Computed values

Crystal; Symmetry; System; Functional; Remark; Result; measured
arsenic triiodide (AsI₃); R3̄, no. 148; pressurized to 4 GPa; r2SCAN+D3(BJ); doubtful; "avg. NN distance rNN 2.779 angstrom; minimum distance from As to its nearest neighbors 2.779 angstrom; distance from As to its farthest first-shell neighbor 2.855 angstrom"; -
HgNSr; P4₂/mmc, no. 131; -; PET-MAD-S 1.6 (machine-learned potential); -; enthalpy of formation -0.19 eV atom⁻¹; -
W2MoC2Si; Amm2; -; PET-MAD-S 1.6 (machine-learned potential); -; average volume per atom 12.1 Å³ per atom; -
magnesium germanium arsenide (MgGeAs₂); R3̄m, no. 166; -; r2SCAN+D3(BJ); -; average volume per atom 19.5 Å³ per atom; -
Ba₂O₉SrTi₃; P4/mmm, no. 123; -; MACE-MPA-0 (machine-learned potential); -; average volume per atom 12.8 Å³ per atom; -
rutile-type calcium chloride; -; -; GLLB-SC; -; mh* (harmonic average over directions) 2.466 m_0; -
ordered PbSe₀.₅Te₀.₅; P4/mmm, no. 123; uniaxial strain ∥ [110]: -0.75%; PBE; without LO-TO splitting; highest-frequency Γ mode without LO–TO splitting 78 cm-1; -
Au₂GeInLa₂; P3m1, no. 156; uniaxial strain ∥ [11̄00]: +3%; r²SCAN; -; "a 4.726 angstrom; c-axis length 8.057 angstrom; ρ_calc 9.372 g/cm³; avg. NN distance rNN 2.875 angstrom; minimum distance from Au to its nearest neighbors 2.731 angstrom; distance from Au to its farthest first-shell neighbor 2.807 angstrom"; -
Cd5Hg3S7Se; R3m; +4.5% uniaxial strain along [0001], other dimensions held; PBE; -; "avg. NN distance rNN 2.624 angstrom; minimum distance from S to its nearest neighbors 2.610 angstrom; distance from S to its farthest first-shell neighbor 2.661 angstrom"; -
BiNaSSe; I4₁md, no. 109; -; PBE; -; average volume per atom 25.5 Å³ per atom; -
CaO₈PbPt₃; R3m, no. 160; uniaxial strain ∥ [112̄0]: -1.5%; LDA; -; average volume per atom 13.4 Å³ per atom; -
boron antimonide (BSb); P6₃/mmc, no. 194; -; WC; -; calculated E_gap 0.00 eV; -
ordered Sn₀.₃Ge₀.₃Si₀.₄; Imm2, no. 44; -; GFN1-xTB (tight binding); without LO-TO splitting; highest-frequency Γ mode without LO–TO splitting 355 cm-1; -
NbSeTe; P3m1; -; optB86b-vdW; doubtful: it includes the strain energy of another functional's geometry; enthalpy of formation -0.63 eV atom⁻¹; -
brookite TiO2; Pbca; -; GFN1-xTB (tight binding); -; average volume per atom 9.6 Å³ per atom; volume = 10.72 Å³/atom (diffraction)
CdGeSb2Te5; P3m1; -; WC; doubtful: it includes the strain energy of another functional's geometry; enthalpy of formation -0.14 eV atom⁻¹; -